Calculated properties

Al5GaAs4Sb2 in P1, +2% biaxial strain in the (100) plane | CHGNet 0.3.0 (machine-learned potential) | strain energy Es 3.026 meV per atom | direction-averaged in-plane stress σip (positive for tension) 0.987 GPa
tetragonal zirconium oxysulfide in P4/nmm | PBE | minimum optical phonon frequency ω_min at the Γ point (imaginary modes negative) 160.6 cm^-1
tetragonal Fe2Co3Au3 in P-4m2 | EAM (force field) | minimum optical phonon frequency ω_min at the Γ point (imaginary modes negative) 75.83 cm^-1
Au7Ag3Sn2Bi3 in P3m1 | rev-vdW-DF2 (remark: doubtful: it includes the strain energy of another functional's geometry) | formation energy per atom 0.05 eV atom⁻¹
cubic rubidium zinc fluoride, +1% isotropic strain within the (111) plane | PBE | electron effective mass m* 0.42 mₑ
hexagonal Mo3ReS8 in P-6m2, under 1 GPa | PBE+D3(BJ) | mean atomic volume 16.8 Å^3/atom
titanium diselenide (TiSe2), two-dimensional crystal | MACE-MPA-0 (machine-learned potential) (remark: without LO-TO splitting) | highest Γ-point phonon frequency 276 cm^-1
tetragonal RbScTiO4 in I4mm | PBEsol | calculated smallest valence-to-conduction band gap at the same k-point 2.283 eV
RbSnBr3 in Pm-3m, +1% biaxial strain in the (111) plane | PBE0 | calculated band gap Eg 2.12 eV
orthorhombic hafnium germanate (HfGeO4) in Pnc2 | PBE | mean atomic volume 10.9 Å^3/atom; vs measured: HfGeO4 (I41/a): volume 10.34 Å³/atom (diffraction)
rhombohedral Y3Ag4 in R-3 | r2SCAN | DOS near EF (about ±0.4 eV) 0.685 states/eV per atom
cubic PbGe in F-43m, at the lattice parameters of SnGe | PBE | DOS near EF (about ±0.2 eV) 0.145 states/eV per atom